| Compound | Space group | System | Method | Remark | Result | experimental value |
|---|---|---|---|---|---|---|
| Cd impurity in Al15Ga15In6N36 | - | - | HSE06 multiphonon capture (equal parabolas, linear coupling) plus radiative capture | - | log₁₀ Cp -6.12 cm³/s | - |
| germanium diiodide (GeI2) | R-3 | - | DD-r²SCANH with spin-orbit coupling | - | Eg^dir − Eg (DD-r2SCANH) 0.59 eV | - |
| GaN: the GaN(10−10) surface with 1 Ga and 4 H added, structure 9ca1e5 | - | - | r2SCAN meta-GGA | - | energy relative to the starting structure -2.19 eV | - |
| Ca2PdPt | Fm-3m | - | GGA-PBE | - | enthalpy of formation -0.8 eV per atom | - |
| actinium phosphide (AcP) | Fm-3m | - | r²SCAN+rVV10, harmonic | - | r2SCAN wavenumber of the lowest Γ-point optical phonon (negative when imaginary) 144 1/cm; largest vibrational wavenumber at the Brillouin-zone centre (r2SCAN, LO shift omitted) 144 1/cm; lowest cell-doubling phonon frequency (r2SCAN, negative if imaginary) 68 1/cm; frequency of the most unstable phonon mode from r2SCAN (negative, or 0 if all modes are stable) 0 1/cm; maximum phonon frequency (r2SCAN) 273 1/cm; mode-averaged phonon frequency ω_avg from the r2SCAN meta-GGA 146 1/cm | - |
| tetragonal lithium amide | - | - | r2SCAN meta-GGA | - | volume 8 Å3/atom | volume 8.15 Å³/atom (diffraction) |
| SrLa4Y5 | P-6m2 | - | GGA-PBE | - | density 5.04 g cm⁻³; formation energy ΔEcp relative to the most competing phases 34 meV per atom; cohesive energy Ec 3.92 eV per atom; D(EF) 1.54 per eV per atom | - |
| lead(II) arsenate (Pb3(AsO4)2) | C2 | - | r2SCAN meta-GGA | - | density 7.45 g cm⁻³; formation energy ΔEcp relative to the most competing phases -65 meV per atom; cohesive energy Ec 4.29 eV per atom | Pb3(AsO4)2 (phase not stated): density 7.8 g/cm³ (given as specific gravity) |
| Pt3Ba | R-3m | compare: mixture | BEEF-vdW against the same mixture | - | BEEF-vdW energy relative to the mixture of competing phases 25 meV per atom | - |
| tribarium silicate (Ba3SiO5) | I4/mcm | interstitial O (O_i) | GGA-PBEsol | - | binding energy of a single interstitial O atom 0.33 eV; relaxation volume Ω_rel of an interstitial oxygen atom 13.1 Å3; ΔM_tot of the cell on adding one O atom 0.00 Bohr magnetons | - |
| orthorhombic antiperovskite Ca3PN | - | (101) slab | r²SCAN+rVV10 | perhaps lowered by a distortion | surface energy γ 1.2 J/m^2 | - |
| Ac2PbI2 | R-3m | - | vdW-DF3-opt2 | - | density 6.98 g cm⁻³ | - |
| Si: silicon with 1 B added and 3 Si removed, in charge state −1, structure 7b64a4 | - | - | Our DFT code (PBEsol) | - | energy relative to the starting structure -0.89 eV | - |
| Ni2MgAc2 | P4/mbm | - | r2SCAN meta-GGA | - | density 7.92 g cm⁻³; formation energy ΔEcp relative to the most competing phases 27 meV per atom; cohesive energy Ec 3.78 eV per atom; D(EF) 0.65 per eV per atom | - |
| Mo2Ga2C | P63/mmc | - | r2SCAN meta-GGA | - | ⟨γ⟩_Wulff 1.74 J/m^2; fractional area of the dominant set of symmetry-equivalent faces on the Wulff polyhedron 44 %; equilibrium morphology flatness 1; elongation of the crystal's equilibrium form 1.24; sphericity of the Wulff shape 0.91; formation energy at a particle size of 5 nm 0.056 eV per atom | - |
| MgCaCs2Cl6 | P4/mmm | - | r²SCAN+rVV10 | - | enthalpy of formation -2.5 eV per atom | - |
| HoRbO2 | R-3m | - | r2SCAN meta-GGA | - | enthalpy of formation -3.0 eV per atom | - |
| BaTeI | C2/m | - | rev-vdW-DF2 | - | net magnetization 0.0 μ_B/atom | - |
| AgAcTe2 | P-42_1m | - | r²SCAN+rVV10 | - | net magnetization 0.0 μ_B/atom | - |
| HfCo2Ge | Fm-3m | compare: mixture | BEEF-vdW | - | E_f (BEEF-vdW) -0.414 eV per atom; formation energy uncertainty from the BEEF-vdW ensemble 0.082 eV per atom; ensemble spread of the energy of decomposition into competing phases 52 meV per atom; ensemble fraction with E < E(competing-phase mixture) 21 % | - |
| Ge with 10% Si, doped with 10^19.55 cm⁻³ Ga, grown at 650 °C | - | - | VASP (PBEsol) | - | base-10 logarithm of the hole concentration per cm³ 19.56; acceptor binding energy 0.0107 eV; dopant supersaturation -0.619 eV | - |
| barium cyanamide (BaCN2) | Pnnm | (010) slab | r²SCAN+rVV10 | - | surface energy γ 0.4 J/m^2 | - |
| RbSi3P3 | Cmc2_1 | - | HSE06 hybrid DFT | - | theoretical VBM–CBM gap 1.7 eV | - |
| MoS2: monolayer MoS2 with 2 Mo and 1 Pd added, structure 77e3a4 | - | - | Our DFT code (PBEsol) | - | energy relative to the starting structure 5.42 eV | - |